| Compound | Symmetry | System | experiment | Functional | Remark | Result |
|---|---|---|---|---|---|---|
| 2H-WSe2 | P63/mmc | Cl substituting for Se, under -0.5% of biaxial strain in the (0001) plane, 1 in 16 | undoped WSe2 (layer-type, P63/mmc): band gap = 1.2 eV | HSE06 | - | theoretical largest E_g near the Fermi energy 0.828 eV; theoretical E_LUMO − E_HOMO 0.000 eV |
| Cs2ReCl6 | Fm-3m | Se substituting for Cl, 1 in 24 | - | PBEsol | - | theoretical largest E_g near the Fermi energy 0.524 eV; theoretical E_LUMO − E_HOMO 0.000 eV |
| AgCuBr2 | P-4m2, #115 | neutral v_Ag, 32-atom cell | - | PBE+D3(BJ) | - | theoretical largest E_g near the Fermi energy 0.542 eV; theoretical E_LUMO − E_HOMO 0.000 eV |
| CdMg3O4 | Pm | - | - | PBEsol | - | theoretical largest E_g near the Fermi energy 1.710 eV; theoretical E_LUMO − E_HOMO 1.710 eV |
| ordered PbS0.8Se0.2 | C2/m, #12 | neutral v_Pb (site 1 of 3), 30-atom cell | - | PBE | - | theoretical largest E_g near the Fermi energy 0.468 eV; theoretical E_LUMO − E_HOMO 0.000 eV |
| ordered Mo0.5W0.5S2 | P-6m2, #187 | neutral S_Mo, 24-atom cell | undoped Mo0.5W0.5S2 (alloy, P63/mmc): band gap = 1.4 eV (photoluminescence at ambient conditions) | rSCAN | - | theoretical largest E_g near the Fermi energy 0.389 eV; theoretical E_LUMO − E_HOMO 0.103 eV |
| monoclinic TaLaO4 | - | neutral v_O (site 4 of 4), 24-atom cell | - | HSE03 | - | theoretical largest E_g near the Fermi energy 3.494 eV; theoretical E_LUMO − E_HOMO 1.115 eV |
| La3YO6 | P3m1 | - | - | HSE06@PBE | - | theoretical largest E_g near the Fermi energy 5.811 eV; theoretical E_LUMO − E_HOMO 5.811 eV |
| SnSi5Ge6 | P3m1, #156 | Al_Si (site 2 of 5), 1 in 20 | - | r2SCAN | - | theoretical largest E_g near the Fermi energy 0.328 eV; theoretical E_LUMO − E_HOMO 0.000 eV |
| Al2S3 | R-3c, #167 | - | Al2S3 (wurtzite): band gap = 4.1 eV (298 K) | MS2 | - | theoretical largest E_g near the Fermi energy 3.013 eV; theoretical E_LUMO − E_HOMO 3.013 eV |
| BiSbSeTe2 | - | neutral v_Bi (next to 4 Se and 2 Te) in a sheet, 20-atom cell | - | HSE06 | - | theoretical largest E_g near the Fermi energy 1.019 eV; theoretical E_LUMO − E_HOMO 0.000 eV |
| ordered W0.5Mo0.5Se2 | P-6m2, #187 | neutral Mo_W, under +3% of biaxial strain in the (0001) plane, 24-atom cell | W0.5Mo0.5Se2 (monolayer, P63/mmc): optical gap = 1.63 eV (monolayer, 12 K, photoluminescence) | HSE06@PBE | - | theoretical largest E_g near the Fermi energy 1.078 eV; theoretical E_LUMO − E_HOMO 1.078 eV |
| WHfO5 | Pmm2, #25 | - | - | SCAN | - | theoretical largest E_g near the Fermi energy 0.314 eV; theoretical E_LUMO − E_HOMO 0.314 eV |
| W4S3Se4Te | P3m1, #156 | - | - | PBE0 | - | theoretical largest E_g near the Fermi energy 1.640 eV; theoretical E_LUMO − E_HOMO 1.640 eV |
| NbTaLi2O6 | R3, #146 | - | - | PBE0 | - | theoretical largest E_g near the Fermi energy 5.874 eV; theoretical E_LUMO − E_HOMO 5.874 eV |
| ordered W0.5Mo0.5O3 | P4/n, #85 | - | - | PBEsol | - | theoretical largest E_g near the Fermi energy 0.754 eV; theoretical E_LUMO − E_HOMO 0.754 eV |
| ordered Mg0.25Zn0.75O | Pm-3m, #221 | neutral v_O (next to 2 Mg and 4 Zn), 32-atom cell | Mg0.25Zn0.75O (alloy, wurtzite, P63mc): band gap = 3.8 eV (film, 300 K, optical absorption) | HSE06@PBE | - | theoretical largest E_g near the Fermi energy 2.187 eV; theoretical E_LUMO − E_HOMO 2.187 eV |
| AlScYN3 | P3m1, #156 | neutral v_Sc, 24-atom cell | - | HSE06 | doubtful | theoretical largest E_g near the Fermi energy 1.002 eV; total spin magnetic moment of the cell 2.997 μB; largest local magnetic moment (spin contribution) 0.331 μB |
| Sc2Ge2Te5 | P-3m1, #164 | - | - | TPSS | - | theoretical largest E_g near the Fermi energy 0.717 eV; theoretical E_LUMO − E_HOMO 0.717 eV |
| SnPb5S4Se2 | P1, #1 | - | - | r2SCAN | - | theoretical largest E_g near the Fermi energy 0.259 eV; theoretical E_LUMO − E_HOMO 0.259 eV |
| ZnCo2S4 | I41/amd | P substituting for S, 1 in 16 | - | PBE | doubtful: the moment doesn't fit the electron count, so bands are partly filled on this k-mesh | theoretical largest E_g near the Fermi energy 0.316 eV; theoretical E_LUMO − E_HOMO 0.000 eV |
| AlGa5P6 | P3m1, #156 | - | - | B3LYP | - | theoretical largest E_g near the Fermi energy 2.631 eV; theoretical E_LUMO − E_HOMO 2.631 eV |
| ordered Ge0.5Si0.5O2 | P2/c, #13 | neutral v_Si, 24-atom cell | - | PBE+D3 | - | theoretical largest E_g near the Fermi energy 2.614 eV; theoretical E_LUMO − E_HOMO 0.000 eV |
| Hf3S4Se2 | - | 2D sheet | - | HSE06 | - | theoretical largest E_g near the Fermi energy 1.733 eV; theoretical E_LUMO − E_HOMO 1.733 eV |